Computed values

DFT-HSE06 gives a (11-20)-oriented surface of ordered Hg₀.₄Zn₀.₆Se₀.₂Te₀.₈ [R3m] (6.5 Å thick film) a CBM depth below vacuum of 3.78 eV.
WC predicts that the (010) surface of CaO2 [C2/c] (8.9 Å film) has a CBM depth below vacuum of 0.86 eV.
DFT (LDA) gives the (110) surface of KVCl6 [F-43m] (6.8 Å film) a CBM depth below vacuum of 6.34 eV.
WC gives a (010)-oriented surface of FeSbSe [P2₁/c] (12.1 Å thick film) a CBM depth below vacuum of 4.43 eV.
WC predicts that a (111)-oriented surface of Na₂PdH₆ [Fm-3m] (12.5 Å thick film) has a CBM depth below vacuum of 2.56 eV.
DFT-HSE06 gives the (11-20) surface of Rb2LiRhH6 [P-3m1] (5.9 Å film) a CBM depth below vacuum of 1.20 eV.
SCAN+rVV10 predicts that a neutral O vacancy (V_{O}) (next to 1 Mg and 2 Si) in a sheet of MgSnSi₂O₆ (30 atoms per supercell) (remark: doubtful) has a CBM depth below vacuum of 0.83 eV.
DFT (LDA) gives a (100) film of KLiS (≈13-Å-thick layer) a CBM depth below vacuum of 1.45 eV.
HISS gives a sheet of Bi2S2Se a CBM depth below vacuum of 5.28 eV.
DFT-HSE06 predicts that the (11-20) surface of Sr2AgO2Br [R-3m] (4.0 Å film) has a CBM depth below vacuum of 1.48 eV.
DFT (LDA) gives a (10-10)-oriented surface of ZnTe [P6₃mc] (3.7 Å thick film) a CBM depth below vacuum of 3.72 eV. Measurements on ZnTe (F-43m) find an electron affinity of 3.53 eV.
DFT (LDA) predicts that a sheet of GaAlSe₃ [Cmc2₁] (1-layer) has a CBM depth below vacuum of 4.32 eV.
DFT-PBEsol predicts that a (100)-oriented surface of IrSiTe [P2₁/c] (17.3 Å thick film) has a CBM depth below vacuum of 4.72 eV.
DFT-r2SCAN predicts that a (0001)-oriented surface of delta-phase Y₄Zr₃O₁₂ (8.8 Å thick film) has a CBM depth below vacuum of 1.98 eV.
r²SCAN+rVV10 gives the (100) surface of Cu2GeS3 [Cmc21] (11.0 Å film) a CBM depth below vacuum of 4.09 eV.
DFT (LDA) predicts that a sheet of Pt3PdSe8 has a CBM depth below vacuum of 4.96 eV.
DFT-PBEsol predicts that Te replacing S (Te_{S}) (site 3 of 7) in a sheet of ordered WS₁.₄Se₀.₆ (site fraction 1/14) (remark: doubtful) has a CBM depth below vacuum of 3.65 eV.
DFT-r2SCAN predicts that a (110)-oriented surface of Ta₂S₃ [P2₁/m] (11.4 Å thick film) has a CBM depth below vacuum of 3.38 eV.
DFT-HSE06 gives a (11-20)-oriented surface of ordered ZnS₀.₂₅Se₀.₇₅ [P3m1] (7.9 Å thick film) a CBM depth below vacuum of 3.30 eV.
optB88-vdW predicts that a (001)-oriented surface of CaAg₄P₂ [P4₂/mnm] (4.1 Å thick film) has a CBM depth below vacuum of 3.91 eV.
HSEsol gives the (110) surface of ZrSnTe4 [Imma] (11.2 Å film) (remark: doubtful: this k-mesh is coarse for a metal) a CBM depth below vacuum of 5.29 eV.
DFT-PBEsol predicts that the (001) surface of HgP2 [P43212] (9.8 Å film) has a CBM depth below vacuum of 3.61 eV.
r²SCAN+D3(BJ)-ATM gives Sb replacing S (Sb_{S}) (next to 2 Te and 1 Zr) in a sheet of ZrTeS₄ (site fraction 1/48) (remark: doubtful: the cells may differ in a second way, such as a distortion that only some of them made, so their differences needn't come from the stated change) a CBM depth below vacuum of 5.90 eV.
DFT-HSE06 gives a (100)-oriented surface of RbCuO₂ [C2/c] (9.6 Å thick film) a CBM depth below vacuum of 4.20 eV.